Task: estimate the HISS result for the (11$\bar{2}$0) facet of InCdRbCl$_6$ (#149) (13.3 Å film).
Answer: computed band gap 5.29 eV

Task: estimate the HSE06+D3(BJ) result for a $\mathrm{Va_{Se}}^{0}$ center (next to 1 Ta and 2 W) in W$_2$TaS$_4$Se$_2$ (#8) (27-atom cell).
Answer: density of states within about 0.4 eV of the Fermi level 0.289 states/eV per atom

Task: estimate the r²SCAN result for a $\mathrm{Cd_{In}}$ center in Zr$_2$MnIn$_2$S$_6$ (#12) (1 in 6) (remark: not the ground state).
Answer: lattice constant a 6.394 Å, lattice constant b 11.13 Å, lattice constant c 7.639 Å, mean distance from the doped site to its 6 nearest neighbours 3.027 Å and change in volume per atom -1.616 %

Q: What does r²SCAN give for the (10-10) surface of Hf2ZrC2N (P-3m1) (5.6 Å film)?
A: The density of states within about 0.2 eV of the Fermi level is 0.530 states/eV per atom.

Q: What does r2SCAN+rVV10 give for CoTi$_2$ (#140)?
A: The density of states within about 0.2 eV of the Fermi level is 1.126 states/eV per atom.

Q: What does HSEsol give for the (0 1 0) facet of SnPb$_3$S$_4$ (#11) (6.2 Å film)?
A: The computed band gap is 1.18 eV.

Q: What does r2SCAN+rVV10 give for a (110) slab of RuTi (about 9 Å thick)?
A: The density of states within about 0.2 eV of the Fermi level is 0.607 states/eV per atom.

Q: What does r²SCAN give for the (0 1 0) facet of sodium ozonide (NaO$_3$) (#44) (13.5 Å film)?
A: The mean distance to the nearest neighbour is 1.584 Å, the distance between the film's outermost nuclei is 13.03 Å and the shortest distance between two atoms is 1.311 Å.

Q: What does r²SCAN give for the (1 0 1) facet of Sn$_4$PtIr (#123) (3.7 Å film) (remark: doubtful)?
A: The density of states within about 0.2 eV of the Fermi level is 0.619 states/eV per atom.

In experiments on Au2Ti (I4/mmm), the volume is 16.74 Å³/atom (diffraction).
Task: estimate the r2SCAN+D3(BJ)-ATM result for Au$_2$Ti (#139).
Answer: volume 16.7 Å³ per atom

Q: What does GGA-PBEsol give for PdSrP (#194)?
A: The volume is 21.4 Å³ per atom.

Q: What does SevenNet-l3i5 (machine-learned potential) give for CaSrSeS$_3$ (#39)?
A: The transverse speed of sound in a polycrystal is 2.542 km/s and the elastic Debye temperature is 294.2 K.

Task: estimate the r²SCAN result for the (0 1 0) facet of GaNiY (#62) (6.4 Å film).
Answer: mean distance to the nearest neighbour 2.560 Å, distance between the film's outermost nuclei 4.336 Å and shortest distance between two atoms 2.417 Å

Task: estimate the LDA result for a neutral Zr interstitial in ZrPt2Si2 (P4/nmm) (40-atom cell).
Answer: density of states within about 0.4 eV of the Fermi level 0.451 states/eV per atom

Q: What does GGA-PBEsol give for Ce substituting for Ta in AlB2-type TaB2 (P6/mmm) (25% Ce)?
A: The density of states within about 0.4 eV of the Fermi level is 0.403 states/eV per atom.

As measured, CoZr2 (I4/mcm) has a volume of 18.62 Å³/atom (diffraction).
Task: estimate the r²SCAN result for CoZr$_2$ (#140).
Answer: volume 18.4 Å³ per atom

Task: estimate the vdW-DF-cx result for the (0 1 0) facet of SnZnPSb (#9) (12.7 Å film).
Answer: electron affinity 4.50 eV

Q: What does GAM give for a $\mathrm{Zn_{Ge}}$ center in V$_5$B$_2$Ge (#69) (1 in 4)?
A: The substitution energy is 2.71 eV.

Q: What does GGA-PBEsol give for the (11-20) surface of TiPt3Si6 (P3m1) (3.8 Å film)?
A: The work function is 4.78 eV.

Q: What does GGA-PBEsol give for Pt$_5$Ru (#123)?
A: The density of states within about 0.2 eV of the Fermi level is 1.397 states/eV per atom, the shear modulus (Hill average) is 100.5 GPa, the Young's modulus (Hill average) is 271.0 GPa, the elastic constant C11 is 465.9 GPa, the elastic constant C12 is 193.7 GPa and the elastic constant C13 is 238.1 GPa.

Q: What does GGA-PBEsol give for the (0 1 0) facet of Zn$_2$Mg$_2$S$_3$Te (#8) (4.0 Å film)?
A: The electron affinity is 3.16 eV.

Q: What does MS2 give for the (11$\bar{2}$0) facet of Al$_2$GaAs$_3$ (#156) (8.0 Å film)?
A: The electron affinity is 4.12 eV.

Task: estimate the SevenNet-0 (machine-learned potential) result for the (010) surface of SrAg2Te2 (C2/c) (8.8 Å film).
Answer: surface energy 0.35 J/m²

Task: estimate the HSE06 result for a $\mathrm{Va_{Pd}}^{0}$ center (site 1 of 2) in Pd$_2$Te$_2$SeS (#4) (24-atom cell, from the pure elements) (remark: doubtful: it includes the strain energy of another functional's geometry).
Answer: formation energy 2.25 eV